At the GGA-PBEsol level, beta-MgH<sub>2</sub> (Pa-3) shows an average volume per atom of 9.1 Å^3/atom. When MgH2 (P42/mnm) is measured, the volume is 10.27 Å³/atom (diffraction).

According to GGA-PBEsol, WLi<sub>3</sub>Cl<sub>6</sub> (Fm-3m) has an average volume per atom of 21.9 Å^3/atom.

According to GGA-PBEsol, CdZrO3 (R3c) (+1% biaxial strain in the (10-10) plane) has an average volume per atom of 13.0 Å^3/atom.

According to MACE-MPA-0 (machine-learned potential), Zr<sub>2</sub>Sr<sub>2</sub>OSe<sub>5</sub> (Amm2) has an average volume per atom of 27.2 Å^3/atom.

According to GGA-PBE, Mo<sub>7</sub>WN<sub>8</sub> (P2/m) ((100) in-plane biaxial strain of +0.5%) has an average volume per atom of 10.2 Å^3/atom.

At the r²SCAN level, VWO5 (Pmn21) (+2.4% biaxial strain in the (001) plane) shows an average volume per atom of 13.3 Å^3/atom.

At the r²SCAN level, MgPbS<sub>2</sub> (P3m1) shows an average volume per atom of 28.2 Å^3/atom.

At the PET-OMat-S (machine-learned potential) level, Sn<sub>3</sub>Sr<sub>2</sub>BaO<sub>9</sub> (P-3m1) shows an average volume per atom of 14.2 Å^3/atom.

At the GGA-PBE level, beta-Li3PO4 (Pmn21) shows an average volume per atom of 9.9 Å^3/atom. When Li3PO4 (Pmn21) is measured, the volume is 9.72 Å³/atom (diffraction).

According to PET-MAD-S 1.6 (machine-learned potential), orthorhombic NiGe (Pnma) (+2% biaxial strain in the (001) plane) has an average volume per atom of 13.5 Å^3/atom. In experiments on unstrained NiGe (Pnma), the volume is 13.40 Å³/atom (diffraction).

According to GFN1-xTB (tight binding), rock-salt VC ((001) in-plane biaxial strain of -1%) has an average volume per atom of 8.7 Å^3/atom. As measured, unstrained VC (Fm-3m) has a volume of 9.14 Å³/atom (diffraction).

According to PET-MAD-S 1.6 (machine-learned potential), CuLiIBr (P3m1) has an average volume per atom of 26.6 Å^3/atom.